Computed values

RPBE run on Pb2CdSe3 (P-3m1) finished: mean atomic volume = 29.3 Å³/atom
PBE run on WGeSi (Amm2), -1% strain applied along the [010] axis finished: mean atomic volume = 14.5 Å³/atom
SevenNet-0 (machine-learned potential) run on cubic zirconium nitride finished: mean atomic volume = 12.3 Å³/atom [experiment: volume = 11.99 Å³/atom (diffraction)]
PBEsol run on nickel monoboride (P63/mmc), +1% (0001) biaxial strain finished: mean atomic volume = 8.4 Å³/atom [experiment: unstrained NiB (Cmcm): volume = 8.02 Å³/atom (diffraction)]
rSCAN run on Ru (Im-3m) finished: mean atomic volume = 13.9 Å³/atom [experiment: Ru (P63/mmc): volume = 13.55 Å³/atom (diffraction)]
AM05 run on AlBN2 (P3m1) finished: mean atomic volume = 8.2 Å³/atom
PBEsol run on SnCO4 (Cc) finished: mean atomic volume = 11.9 Å³/atom
PBE+U run on Cs2MnW3O12 (R-3m) finished: mean atomic volume = 15.3 Å³/atom
PBE run on La2SnO4 (I4/mmm) finished: mean atomic volume = 17.2 Å³/atom
CHGNet 0.3.0+D3(BJ) (machine-learned potential) run on chalcopyrite silver aluminum selenide (I-42d) (remark: doubtful: it relaxed to a cell whose proportions differ from the given one's by over 8%) finished: mean atomic volume = 23.8 Å³/atom [experiment: volume = 23.83 Å³/atom (diffraction)]
PBEsol run on NaZnHBr2 (Pmmm) finished: mean atomic volume = 19.4 Å³/atom
GFN1-xTB (tight binding) run on ordered Sn0.125Si0.875 (Pm), -1% (001) biaxial strain finished: mean atomic volume = 22.7 Å³/atom
r²SCAN run on Ni3N4 (Fd-3m) finished: mean atomic volume = 8.8 Å³/atom
PBE+D3(BJ) run on HfSnS2Se2 (P3m1), -3.6% (0001) biaxial strain finished: mean atomic volume = 22.3 Å³/atom
r²SCAN run on zinc-blende gallium nitride (F-43m), +2% (001) biaxial strain finished: mean atomic volume = 11.6 Å³/atom [experiment: unstrained GaN (P63mc): volume = 11.52 Å³/atom (diffraction)]
PBE run on RuCo3Si8 (C2/m) finished: mean atomic volume = 13.4 Å³/atom